Computed values

When trigonal nickel platinum antimonide (NiPtSb<sub>2</sub>) (P-3m1) is calculated with LDA, the volume per atom is 18.4 Å^3/atom.

We ran PET-OMat-S+D3(BJ) (machine-learned potential) on monoclinic BClBrI (P2<sub>1</sub>/m) (at 1 GPa) and found that its volume per atom is 29.1 Å^3/atom.

We ran BLYP on tetragonal titanium iridium silicide (Ti<sub>2</sub>IrSi<sub>2</sub>) (P4/mbm) and found that its volume per atom is 15.4 Å^3/atom.

We ran HISS+SOC on tetragonal tungsten germanide (WGe<sub>2</sub>) (I4/mmm) and found that its volume per atom is 14.7 Å^3/atom.

We ran PBEsol on rhombohedral Ga<sub>5</sub>PAs<sub>3</sub>Sb (R3m) (+1.5% uniaxial strain along [11-20]) and found that its volume per atom is 23.4 Å^3/atom.

We ran PET-MAD-S 1.6 (machine-learned potential) on cubic lithium lead antimonide (LiPbSb) (F-43m) and found that its volume per atom is 31.7 Å^3/atom.

We ran HSE06 on Sb3Se2 (R-3m) (-3.6% biaxial strain in the (0001) plane) and found that its volume per atom is 27.1 Å^3/atom.

When rhombohedral cesium sodium bismuth bromide (CsNa<sub>2</sub>BiBr<sub>6</sub>) (R3) is calculated with r2SCAN, the volume per atom is 35.5 Å^3/atom.

When monoclinic CdGa<sub>2</sub>Se<sub>2</sub>Te<sub>2</sub> (C2) is calculated with LDA, the volume per atom is 27.3 Å^3/atom.

We ran OFR2 on B19 MoPt (+1% uniaxial strain along [001]) and found that its volume per atom is 15.0 Å^3/atom.

We ran BEEF-vdW on tetragonal Hf<sub>2</sub>WPd intermetallic (P4/mmm) (+4.5% uniaxial strain along [110]) and found that its volume per atom is 18.9 Å^3/atom.

We ran HISS on Nb3N (P-6m2) and found that its volume per atom is 14.7 Å^3/atom.

Experiment gives CuGaSe2 (I-42d) a volume of 21.76 Å³/atom (293 K, diffraction). When chalcopyrite CuGaSe2 (I-42d) is calculated with LDA, the volume per atom is 20.8 Å^3/atom.

We ran PBEsol on Al4PAsSb2 (Pmm2) and found that its volume per atom is 25.3 Å^3/atom.

We ran LDA on rhombohedral Al<sub>2</sub>CO (R-3m) and found that its volume per atom is 9.7 Å^3/atom.

We ran r2SCAN+rVV10 on CdGe2SeTe2 (P3m1) and found that its volume per atom is 25.7 Å^3/atom.

When rhombohedral indium bismuth sulfide (InBiS<sub>2</sub>) (R-3m) is calculated with HSE06, the volume per atom is 26.5 Å^3/atom.

We ran r2SCAN+SOC on YInSc2Al2N6 (Cm) and found that its volume per atom is 11.1 Å^3/atom.

Measurements on unstrained PbSe (Fm-3m) find a volume of 28.71 Å³/atom (diffraction). When B1 PbSe (+0.5% biaxial strain in the (110) plane) is calculated with rev-vdW-DF2, the volume per atom is 29.5 Å^3/atom.

When rhombohedral scandium bromide (ScBr<sub>3</sub>) (R-3) is calculated with HSE06+D3, the volume per atom is 31.9 Å^3/atom.

We ran EAM (force field) on monoclinic Zr<sub>5</sub>Al<sub>2</sub> intermetallic (C2/m) (at 6 GPa) and found that its volume per atom is 20.8 Å^3/atom.

When tetragonal ordered CdSe<sub>0.5</sub>Te<sub>0.5</sub> (I-42d) (at 2 GPa) is calculated with r2SCAN+SOC, the volume per atom is 30.6 Å^3/atom.

We ran r2SCAN on orthorhombic titanium zinc cobalt nitride (Ti<sub>4</sub>ZnCoN<sub>2</sub>) (Amm2) (-1.2% biaxial strain in the (010) plane) and found that its volume per atom is 11.7 Å^3/atom.

When Ni2CuGa (P4/mmm) is calculated with PET-OMat-S (machine-learned potential), the volume per atom is 11.7 Å^3/atom.

As measured, Cs2SiAs2 (Ibam) has a volume of 35.06 Å³/atom (diffraction). When orthorhombic Cs<sub>2</sub>SiAs<sub>2</sub> (Ibam) is calculated with r2SCAN, the volume per atom is 36.2 Å^3/atom.

We ran HISS on ZnHgSn2As4 (I-4) and found that its volume per atom is 26.3 Å^3/atom.

We ran BEEF-vdW on Ti5Rh (P4/mmm) and found that its volume per atom is 16.4 Å^3/atom.

We ran r2SCAN on InGaPAs (P3m1) (-1.6% biaxial strain in the (10-10) plane) and found that its volume per atom is 23.7 Å^3/atom.

When Ti4ZnInP2 (P-6m2) is calculated with optB88-vdW, the volume per atom is 17.6 Å^3/atom.

We ran GFN1-xTB (tight binding) on orthorhombic GeSi<sub>2</sub> (Imma) (-3% biaxial strain in the (001) plane) and found that its volume per atom is 22.0 Å^3/atom.

We ran r2SCAN on CsSnFBr2 (P21/m) (at 1.5 GPa) and found that its volume per atom is 29.5 Å^3/atom.

When rhombohedral CSi<sub>4</sub> (R-3m) is calculated with PBEsol, the volume per atom is 15.7 Å^3/atom.